DFT results

Crystal	Symmetry	Case	measured	Functional	Volume [Å³/atom]
ScGaAl2N4	Pm	-	-	DFT (PBEsol)	12
Ni3Cu3Sn2	Pmm2	-	-	PET-OMat-S (machine-learned potential)	14
Ti4AlN3	P63/mmc	(0001) plane strained biaxially by +1.6%	unstrained Ti4AlN3 (P63/mmc): volume 11.33 Å³/atom (diffraction)	DFT (PBEsol)	11
LuAuGe	P63mc	-	volume 19.68 Å³/atom (diffraction)	PW91	21
CoNiTe2	P-3m1	-	-	r2SCAN meta-GGA	18
ZrTi2MoN4	R3m	(10-10) plane strained biaxially by +1.2%	-	PET-MAD-S 1.6 (machine-learned potential)	10
3C-germanium carbide	-	-	-	SCAN	12
paraelectric LiNbO3	R-3c	at 8 GPa	LiNbO3 (R-3c) at ambient pressure: volume 10.29 Å³/atom (diffraction)	DFT (PBE)	10
zinc tin nitride	P3m1	-	-	DFT-LDA	13
Li2Cl3	R-3c	-	-	DFT (PBEsol)	19
Zn5HgS3Te3	P3m1	-	-	DFT-LDA	24
Zn3Al2Ge3N8	Pm	-	-	MACE-MPA-0 (machine-learned potential)	12
Ga4TeSe2S	P3m1	-	-	PBE+D3	26
NiCu9	P-6m2	-	-	MACE-MPA-0 (machine-learned potential)	12
Fe2Si	P63/mmc	-	-	MACE-MPA-0 (machine-learned potential)	11
wurtzite magnesium sulphide	P63mc	-	MgS (Fm-3m): volume 17.61 Å³/atom (diffraction)	DFT-LDA	22